When NiCl2 (nickel chloride) [Fm-3m] (P = 3 GPa) is calculated with LDA, the theoretical band gap is 0.00 eV. When NiCl2 (R-3m) at ambient pressure is measured, the band gap is 4.7 eV (single crystal, 100 K, photoconductivity). We ran PBE on ordered Cd0.25Zn0.75O [Cm] (under biaxial strain of +1.5% in the (001) plane) and found that its theoretical band gap is 0.30 eV. Measurements on Cd0.25Zn0.75O (alloy, P63mc) find a band gap of 2.46 eV (film, near-band-edge luminescence). We ran GW (G0W0@PBE) on monoclinic NaOH [P21/m] (-3% uniaxial strain along [100], other dimensions held) and found that its theoretical band gap is 5.71 eV. When Ga3PAs2 [I-4m2] is calculated with SCAN, the theoretical band gap is 0.94 eV.